How well do first-principles methods describe KCu3S2 (C2/m)?

### Density
| source | value | notes |
|---|---|---|
| DFT-PBEsol | 4.726 g/cm³ | calculated |
| r2SCAN+rVV10 | 4.68 g/cm³ | calculated |
| r2SCANh | 4.55 g/cm³ | calculated |
| DFT (r2SCAN) | 4.58 g/cm³ | calculated |
| hybrid DFT (HSE06) | 4.43 g/cm³ | calculated |
| DFT-PBE | 4.43 g/cm³ | calculated |
| measured | 4.46 g/cm³ | CsAg3S2 type, X-ray density, X-ray diffraction |

### Volume
| source | value | notes |
|---|---|---|
| hybrid DFT (HSE06) | 18.37 Å³/atom | calculated |
| revPBE | 19.15 Å³/atom | calculated |
| HSEsol | 17.51 Å³/atom | calculated |
| revPBE+D3 | 16.73 Å³/atom | calculated |
| vdW-DF-cx | 17.36 Å³/atom | calculated |
| DFT (r2SCAN) | 17.76 Å³/atom | calculated |
| LAK | 18.67 Å³/atom | calculated |
| r2SCANh | 17.86 Å³/atom | calculated |
| PBE0 | 18.33 Å³/atom | calculated |
| DFT-PBEsol | 17.21 Å³/atom | calculated |
| vdW-DF3-opt2 | 17.58 Å³/atom | calculated |
| DFT-PBE | 18.34 Å³/atom | calculated |
| r2SCAN-L | 17.88 Å³/atom | calculated |
| DFT (LDA) | 16.39 Å³/atom | calculated |
| measured | 18.23 Å³/atom | diffraction |

### Band gap
| source | value | notes |
|---|---|---|
| r2SCAN's gap plus its shift to 300 K, by r2SCAN's harmonic phonons, and in part a learned potential's expansion of a structure that it relaxed and DFT didn't, on the r2SCAN structure | 0.65 eV | calculated |
| PBE0 | 2.18 eV | calculated |
| DFT-PBEsol | 0.46 eV | calculated |
| DFT (r2SCAN) | 0.77 eV | calculated |
| BEEF-vdW | 0.51 eV | calculated |
| HSE06+D3 | 1.66 eV | calculated |
| hybrid DFT (HSE06) | 1.53 eV | calculated |
| B3LYP, on the r2SCAN structure | 1.89 eV | calculated |
| DFT (LDA) | 0.47 eV | calculated |
| DFT-PBE | 0.42 eV | calculated |
| HLE17, on the r2SCAN structure | 1.21 eV | calculated |
| vdW-DF-cx | 0.51 eV | calculated |
| GLLB-SC | 1.70 eV | calculated |
| WC | 0.45 eV | calculated |
| measured | 1.46 eV | powder, UV-vis absorption |